Q: What does GGA-PBE give for CaMg2Sb2 (space group P-3m1) (+1% uniaxial strain along [11-20])?
A: The volume is 29.0 Å³ per atom.
As measured, unstrained CaMg2Sb2 (P-3m1) has a volume of 28.51 Å³/atom (diffraction).

Task: estimate the MACE-MPA-0 (machine-learned potential) result for Ti2V2Si3Pd (space group #6) (under uniaxial strain of -1% in the [001] direction).
Answer: E_strain 0.373 meV/atom and uniaxial stress (tension positive) -0.797 GPa

Task: estimate the GGA-PBE result for intermetallic Zr4PtZn (space group #12).
Answer: density of states N(E) averaged over approximately E_F ± 0.2 eV 0.695 states/eV per atom

Q: What does GGA-PBE give for tetragonal AgInS2?
A: The calculated minimum direct band gap is 0.328 eV.
Measurements on it find a band gap of 1.86 eV (300 K, polarized electroreflectance).

Q: What does GGA-PBE give for Tl3NbSe4 (space group I-43m) (on the lattice of Tl3VSe4)?
A: The directional harmonic mean hole mass ⟨1/m_h*⟩⁻¹ is 0.669 m_0.

Q: What does HSE06@PBE give for LaYAl2O6 (space group Imm2) (+1.5% biaxial strain in the (001) plane)?
A: The calculated minimum direct band gap is 6.191 eV.

Task: estimate the WC result for the titanium molybdenum nitride TiMoN2 (space group #164).
Answer: mean Fermi velocity ⟨v_F⟩ 3.755 10⁵ m/s

Q: What does PW91 give for Ga4N2PAs (space group P3m1)?
A: The calculated band gap is 0.00 eV.

Task: estimate the GGA-PBE result for intermetallic FePd2Pt (space group #69) (NM calculation).
Answer: volume 14.2 Å³ per atom

Task: estimate the r²SCAN result for RhPtAl2 (space group P4/mmm) (-1.5% biaxial strain in the (001) plane).
Answer: density of states N(E) averaged over approximately E_F ± 0.2 eV 0.474 states/eV per atom, mean Fermi velocity ⟨v_F⟩ 5.101 10⁵ m/s, E_strain 7.240 meV/atom and mean biaxial stress (tension positive) -4.918 GPa

Task: estimate the GGA-PBE result for Ge4S3Se5 (space group C2) (remark: doubtful).
Answer: CBM effective mass 2.22 m_0

Q: What does MACE-MPA-0 (machine-learned potential) give for the molybdenum phosphide MoP (space group #187)?
A: The formation energy from the elements is -0.67 eV per atom.

Task: estimate the GGA-PBEsol result for Zn2SiO4 (space group #122) (under uniaxial strain of +2.4% in the [001] direction).
Answer: directional harmonic mean hole mass ⟨1/m_h*⟩⁻¹ 3.342 m_0, E_strain 1.543 meV/atom and uniaxial stress (tension positive) 1.908 GPa

Task: estimate the GGA-PBEsol result for the strontium copper nickel arsenide SrCuNiAs2 (space group #119) (under biaxial strain of +0.75% in the (110) plane).
Answer: volume 17.8 Å³ per atom

Q: What does PET-OMAD-S (machine-learned potential) give for the platinum mercury oxide Pt2Hg2O7 (space group #227)?
A: The volume is 11.9 Å³ per atom.

Q: What does GGA-PBEsol give for LiC6 (space group P6/mmm) (+1.5% biaxial strain in the (0001) plane)?
A: The lattice parameter a is 4.374 angstrom, the c is 3.652 angstrom, the D_calc is 2.168 g/cm^3, the ⟨d_NN⟩ is 1.581 angstrom, the shortest bond length from Li to its first coordination sphere is 2.338 angstrom and the distance from lithium to the furthest atom in its first coordination sphere is 2.338 angstrom.
When unstrained LiC6 (first-stage graphite intercalation compound, P6/mmm) is measured, a = 4.305, c = 3.706 Å.